Simulation summary

compound  space group  experiment  functional  remark  highest phonon wavenumber at q = 0 (without LO–TO splitting) [cm-1]
NiAs-type MgS  -  MgS (Fm-3m): highest zone-centre phonon 240 cm⁻¹ (infrared spectroscopy)  DFT (PBEsol)  without LO-TO splitting  411
rock-salt HfN  Fm$\bar{3}$m  -  optB88-vdW  without LO-TO splitting  482